DFT results

[DFT-r2SCAN] orthorhombic La2NiSn4 intermetallic (Amm2, orthorhombic): mean atomic volume = 26.4 A^3/atom
[HSE06+D3] tetragonal lead telluride (PbTe3) (P4/mmm, tetragonal): calculated electronic band gap = 0.00 eV
[r²SCAN+U] monoclinic VSiO3 (C2/c, monoclinic): calculated Eg (direct) = 2.58 eV
[a hydrogen-like model (on r²SCAN+rVV10's band mass)] rhombohedral CdGa4Sb4S (R3m, rhombohedral), aluminum at an interstitial site (remark: a hydrogen-like estimate): HSE06 donor charge transition level below the conduction band minimum = 0.01 eV
[DFT-r2SCAN] tetragonal Zr2RhAu5 intermetallic (P4mm, tetragonal), spin-restricted: formation energy per atom = -0.53 eV/atom
[DFT-r2SCAN] Ni3InN (Pm-3m), (100) surface (remark: on the NiIn side of (100), next to In and Ni): activation barrier Ea for N2(ads) dissociation calculated with the r2SCAN functional = 4.19 eV, energy barrier for dissociating gaseous N2 on the surface (r²SCAN) = 3.67 eV, DFT-r2SCAN energy of side-by-side N2 dissociation products = 2.71 eV, ETS for N2 dissociation in r2SCAN = 3.669 eV
[DFT (LDA)] hexagonal YCo(CN)6 (P63/mmc, hexagonal): elastic shear modulus = 16 GPa, Young's modulus = 45 GPa
[r²SCAN+rVV10] monoclinic lanthanum indium sulfide (LaIn3S6) (P21/m, monoclinic): magnetic moment per atom = 0.00 Bohr magnetons per atom
[DFT-r2SCAN] tetragonal yttrium copper telluride (Y5CuTe4) (I4/m, tetragonal), (0 0 1) slab (remark: on (001), next to Cu and Y): activation barrier Ea for H2(ads) dissociation calculated with the r2SCAN functional = 0.29 eV, energy barrier for dissociating gaseous H2 on the surface (r²SCAN) = 0.069 eV, DFT-r2SCAN energy of side-by-side H2 dissociation products = -0.70 eV, ETS for H2 dissociation in r2SCAN = 0.07 eV
[DFT-r2SCAN] MgIrO4 (P2/c), (010) surface: r2SCAN E_ads(H2, molecular) = -0.14 eV
[r²SCAN+rVV10] tetragonal barium titanium oxide (Ba3TiO5) (I4/mcm, tetragonal), (1 0 1) slab (remark: about 2.0 eV less on a face of like energy): electron affinity (semilocal DFT) = 1.23 eV, semi-local DFT ionization potential (IP) = 4.33 eV
[r²SCAN+rVV10] rhombohedral ZnIn2S4 (R3m, rhombohedral): mean atomic volume = 22.7 A^3/atom [measured: volume = 22.65 Å³/atom (diffraction)]